Simulation summary

When CaMgCdP2 in P3m1 is calculated with r2SCAN, the cell volume per atom is 21.9 Å³ per atom.
We ran r2SCAN+rVV10 on an orthorhombic WIn₂O₄(103) slab in P2₁2₁2₁, orthorhombic (remark: perhaps lowered by a distortion) and found that its γ_surf is 0.41 J m⁻².
When Ca3V2O8 (R3c) is measured, the optical gap is 3.55 eV (powder, UV-vis diffuse reflectance onset). When monoclinic tricalcium divanadate in C2/m, monoclinic is calculated with HSE06, the calculated minimum direct band gap is 5.25 eV.
When monoclinic Ta₂₀C₁₉ in C2/m, monoclinic is calculated with r2SCAN, the E_f is -0.69 eV atom⁻¹.